Computed values

PbF2 (Fm-3m) by GGA-PBE → lattice parameter a 6.001 Å; vs lab value: a = 5.927 Å (β, fluorite type)
filled skutterudite CeFe4P12 (Im-3) by vdW-DF2 → lattice parameter a 8.056 Å; vs lab value: a = 7.792 Å (filled skutterudite, X-ray diffraction)
sanmartinite (zinc tungstate) by optB88-vdW → lattice parameter a 4.698 Å, unit cell dimension b 5.774 Å, unit-cell edge length c 4.957 Å, angle between the a and c axes 90.62 deg; vs lab value: a = 4.693, b = 5.721, c = 4.928 Å (diffraction, on the paper's own axes)
rock salt lanthanum nitride (#225) by r2SCANh → lattice parameter a 5.300 Å; vs lab value: a = 5.3 Å (NaCl type)